Computed values

## rock-salt LiCl (space group Fm-3m)
DFT-PBE results
mean electronic dielectric constant ε∞: 2.948
mean long-wavelength refractive index: 1.717
birefringence Δn (ne − no): 0.000
expt.: electronic permittivity 2.7 (NaCl type, infrared reflectivity oscillator fit), refractive index 1.662 (at 589 nm, 298 K)

## V2Se5 (space group Pbam), at 10 gigapascals
DFT-PBEsol results
unit cell dimension a: 7.538 Å
lattice parameter b: 8.833 Å
c: 3.990 Å
volumetric mass density: 6.209 g/cm3
mean nearest-neighbor separation: 2.312 Å
average Se-site bond length (first coordination sphere): 2.325 Å

## Cd2CrMoO8 (space group I-4m2)
MS2 results
remark: doubtful: it includes the strain energy of another functional's geometry
heat of formation: -1.6 eV atom⁻¹

## MgGeN2 (space group R3m)
DFT-r2SCAN results
atomic volume: 12 Å³/atom

## Ti4MoN5 (space group R-3m), ε = +3% along [0001], all other strain components zero
DFT-PBEsol results
D(E) averaged from about 0.2 eV below to about 0.2 eV above EF: 0.444 states/eV per atom
elastic strain energy: 12.54 meV/atom
uniaxial stress (tension positive): 14.33 GPa

## Mg2TiGeO6 (space group R3)
r²SCAN+rVV10 results
electron effective mass: 1.54 m_0

## Al4P3As (space group Amm2)
GW (G0W0 from PBEsol) results
calculated direct gap Eg,dir: 2.097 eV

## Cd2SSe (space group I212121), +2% biaxial strain in (001), no Poisson relaxation
DFT (LDA) results
electron effective mass: 0.05 m_0

## NbMoS2Se2 (space group P3m1)
PBE+D3(BJ) results
D(E) averaged from about 0.2 eV below to about 0.2 eV above EF: 0.471 states/eV per atom

## CsBa2PI2 (space group P-6m2), +2.25% shear deformation between [0001] and [11-20]
PBE+D3 results
electron effective mass: 0.32 m_0

## Pt2Bi (space group P4/nmm), biaxially strained by -0.5% in the (100) plane
r²SCAN+rVV10 results
D(E) averaged from about 0.2 eV below to about 0.2 eV above EF: 0.452 states/eV per atom

## Ga3Y2Sb5 (space group Imm2)
DFT-PBEsol results
heat of formation: -0.2 eV atom⁻¹

## YGaAl4N6 (space group Cm)
PET-OMAD-S+D3(BJ) (machine-learned potential) results
atomic volume: 11 Å³/atom

## AgGaSeTe (space group P3m1), uniaxial [0001] strain of -1.6%
PET-OMat-S (machine-learned potential) results
atomic volume: 23 Å³/atom

## thiospinel CuTi2S4, biaxially strained by -2% in the (001) plane
GFN1-xTB (tight binding) results
atomic volume: 18 Å³/atom
expt.: unstrained CuTi2S4 (Fd-3m): volume 17.89 Å³/atom (293 K, diffraction)

## HfSn2Se6, sheet, ε_biax = +0.75% in plane
DFT-PBEsol results
mean nearest-neighbor separation: 2.689 Å
z_max − z_min of the atomic positions: 3.164 Å
shortest Hf–neighbor distance in the first coordination shell: 2.673 Å
first-shell Hf bond distance (max.): 2.704 Å